With AM05, we obtain for rhombohedral Hf2 Mo2 V1 [R-3m, #166] (uniaxial ε_[11-20] = +3.6%, ε⊥ = 0) a density of electronic states g(E) within roughly 0.2 eV on either side of the Fermi level of 1.119 states/eV per atom.
Calculations on cubic Mo1 Ti1 V2 [Fm-3m, #225] with DFT-HSE06 yield a density of electronic states g(E) within roughly 0.2 eV on either side of the Fermi level of 1.405 states/eV per atom and an average electron speed at the Fermi level of 4.379 10⁵ m/s.
With PBEsol+SOC, we obtain for cubic Ga1 Pd1 Rh1 Zn1 [F-43m, #216] a density of electronic states g(E) within roughly 0.2 eV on either side of the Fermi level of 0.468 states/eV per atom and an average electron speed at the Fermi level of 5.040 10⁵ m/s.
With DFT-r2SCAN, we obtain for RuPt3 [Pmmm] a density of electronic states g(E) within roughly 0.2 eV on either side of the Fermi level of 1.273 states/eV per atom, a G_VRH of 114.1 GPa, a Young's modulus (Voigt–Reuss–Hill average) of 302.6 GPa, a Hill-averaged Poisson ratio of 0.326, a longitudinal wave speed cL in a polycrystal of 4.800 km s⁻¹ and a S-wave velocity of the polycrystalline material of 2.440 km s⁻¹.
Calculations on cubic Cr2 Nb1 W1 [Fm-3m, #225] with DFT-PBEsol yield a density of electronic states g(E) within roughly 0.2 eV on either side of the Fermi level of 0.619 states/eV per atom, an average electron speed at the Fermi level of 5.183 10⁵ m/s, a G_VRH of 103.2 GPa, a Young's modulus (Voigt–Reuss–Hill average) of 273.8 GPa, an elastic tensor component C11 of 472.1 GPa and an elastic tensor component C12 of 158.3 GPa.
With r2SCAN+SOC, we obtain for Cu5SnSi [P4/mmm] a density of electronic states g(E) within roughly 0.2 eV on either side of the Fermi level of 0.268 states/eV per atom.
With mBEEF, we obtain for trigonal Ga3 P1 Sb2 [P3m1, #156] (under an applied pressure of 1 GPa) (remark: doubtful: the cell isn't fully relaxed) a density of electronic states g(E) within roughly 0.2 eV on either side of the Fermi level of 0.028 states/eV per atom.
Calculations on PtCu6Zn [P4/mmm] with TPSS yield a density of electronic states g(E) within roughly 0.2 eV on either side of the Fermi level of 0.290 states/eV per atom.
With DFT-HSE06, we obtain for tetragonal Ta3 W1 [P4/mmm, #123] a density of electronic states g(E) within roughly 0.2 eV on either side of the Fermi level of 0.797 states/eV per atom and an average electron speed at the Fermi level of 7.417 10⁵ m/s.
With DFT (LDA), we obtain for orthorhombic Al1 As1 B1 Sb1 [Pmm2, #25] (uniaxially strained by +3% along [001]) a density of electronic states g(E) within roughly 0.2 eV on either side of the Fermi level of 0.072 states/eV per atom.
Calculations on rhombohedral As1 Cu1 Se1 Si1 [R3m, #160] with DFT-PBEsol yield a density of electronic states g(E) within roughly 0.2 eV on either side of the Fermi level of 0.121 states/eV per atom.
Calculations on Fe3Ge [Pm-3m] (-3% uniaxial strain along [111]) with BEEF-vdW yield a density of electronic states g(E) within roughly 0.2 eV on either side of the Fermi level of 0.798 states/eV per atom, an average electron speed at the Fermi level of 2.555 10⁵ m/s, a spin polarization around the Fermi energy of -44.06 %, a max. atomic spin moment ms of 2.220 Bohr magnetons, a ΔE vs. the undeformed cell of 9.472 meV per atom and an axial stress under uniaxial loading (tensile positive) of -8.359 GPa. When unstrained Fe3Ge (Pm-3m) is measured, the ordered moment is 2.2 μB (for Fe, magnetization and Mossbauer spectroscopy).
Calculations on Heusler Co2MnGa [Fm-3m, #225] (uniaxially strained by +0.8% along [110]) with LDA+SOC yield a density of electronic states g(E) within roughly 0.2 eV on either side of the Fermi level of 0.591 states/eV per atom, a max. atomic spin moment ms of 2.596 Bohr magnetons and a max. abs. orbital moment on a single atom of 0.018 Bohr magnetons. When unstrained Co2MnGa (L21, Fm-3m) is measured, the ordered moment is 3 μB (for Mn).
With DFT-HSE06, we obtain for trigonal Fe2 Ga3 [P-3m1, #164] a density of electronic states g(E) within roughly 0.2 eV on either side of the Fermi level of 0.193 states/eV per atom, a spin polarization around the Fermi energy of -5.31 % and a max. atomic spin moment ms of 2.843 Bohr magnetons.
With HSEsol+SOC, we obtain for hexagonal Ca2 P2 Pd1 Zn1 [P-6m2, #187] a density of electronic states g(E) within roughly 0.2 eV on either side of the Fermi level of 0.328 states/eV per atom.
Calculations on rhombohedral Mg1 Sn1 Te2 [R-3m, #166] (under an applied pressure of 2 GPa) with DFT-HSE06 yield a density of electronic states g(E) within roughly 0.2 eV on either side of the Fermi level of 0.016 states/eV per atom.